Ba2CaPbTi4O12 in Fmm2 by GGA-PBEsol (remark: doubtful) → hole effective mass (harmonic mean over directions) 1.400 m_0
AgMg6Pt5(001) in P2/m, 20.5 Å thick by r²SCAN+D3(BJ) → computed bandgap 0.00 eV
Zr4SnSe10 in C2/m by rVV10 → DOS within ~0.4 eV of E_F 0.171 states/eV per atom
CeNi2Si2 in I4/mmm, neutral V_Si, 25-atom supercell, referenced to the pure elements by PET-OMat-S (machine-learned potential) → E_form 2.83 eV
B2Pd2Pt in C2 by r²SCAN → polycrystalline shear wave velocity 2.372 km s⁻¹, θ_D^el 345.6 K
MgP2Pd5Y in P4/mmm, neutral V_Pd (14-fold site), periodic cell with 36 atoms by TM → DOS within ~0.4 eV of E_F 0.299 states/eV per atom
HoIS in Pmmn by MACE-MPA-0+D3(BJ) (machine-learned potential) (remark: doubtful: it relaxed to a cell whose proportions differ from the given one's by over 8%) → cell volume per atom 33.9 Å3/atom
Sn2SrTe3(010) in C2/m, 13.7 Å thick by GGA-PBEsol → EA 4.73 eV
Hf6Fe5Rh in C2/m by PBEsol+DMFT → max. long-lived d moment (PM state) 0.316 μB, maximum instantaneous local moment of a d shell 1.678 μB
CoNi2Se4(010) in C2/m, 7.2 Å thick by GGA-PBEsol → DOS within ~0.2 eV of E_F 0.649 states/eV per atom
Co2NiPd in P3m1 by EAM (force field) → bulk modulus 167 GPa
Sc5SiS5 in C2/m, Hf substituting for Sc (site 1 of 3), 1 in 20 by HISS → DOS within ~0.4 eV of E_F 0.188 states/eV per atom
WMoS4 in R3m by HSE06+D3(BJ) → computed widest band gap in the vicinity of the Fermi level 1.240 eV, computed electronic gap between occupied and empty levels 1.240 eV [measured: WMoS4 (alloy, P63/mmc): band gap = 1.4 eV (photoluminescence at ambient conditions)]
AgIr3Sn4Sr2 in P-4m2 by HSE → DOS within ~0.4 eV of E_F 0.501 states/eV per atom
Ir2Rh9Pt in P4/mmm, neutral Rh vacancy (site 4 of 4), 48-atom cell, from the pure elements by r²SCAN+SOC (remark: doubtful: it includes the strain energy of another functional's geometry) → E_form 1.60 eV
AlN6Sc5 in Cmmm, neutral Li_i, 24-atom supercell, referenced to the pure elements by HSE (remark: doubtful: it includes the strain energy of another functional's geometry) → E_form 2.86 eV
ZrMoO4 in I41/amd, Hf substituting for Zr, 1 in 4 by r²SCAN → length of lattice vector a 5.007 angstrom, c-axis lattice parameter 10.02 angstrom, mean dopant–neighbour distance over the 8 closest atoms 2.179 angstrom, lattice volume change on a per-atom basis -0.226 %
Cl2Cs2F4Ti(010) in C2/m, 3.4 Å thick by HISS+SOC → EA 2.83 eV
Mn3N2 in I4/mmm, S substituting for N, 1 in 10 by DFT-LDA (remark: not the ground state) → DOS within ~0.4 eV of E_F 0.926 states/eV per atom, spin polarization around the Fermi energy -7.14 %, net spin magnetic moment per cell 24.33 μB, largest local spin magnetic moment μ_spin 2.468 μB
CrCs4S2Se2 in C2 by GGA-PBEsol → largest local spin magnetic moment μ_spin 1.912 μB, ΔE_mix vs. I-42m Cs4CrSe4 and I-42m Cs4CrS4 -0.336 meV/atom
GaAlP2 in P3m1, neutral P vacancy (site 7 of 8), 48-atom cell, from the pure elements by HSE (remark: doubtful: it includes the strain energy of another functional's geometry) → E_form 4.57 eV
Cd6SSe4Te in Cm by r²SCAN → length of lattice vector a 16.11 angstrom, b 4.361 angstrom, c-axis lattice parameter 10.36 angstrom
InO4Ta(001) in C2/m, 19.9 Å thick by GGA-PBEsol → ionization potential 8.18 eV
Pd2In3 in P-3m1, Ir substituting for Pd, 1 in 12 by r²SCAN+SOC (remark: doubtful: it includes the strain energy of another functional's geometry) → substitution energy 0.65 eV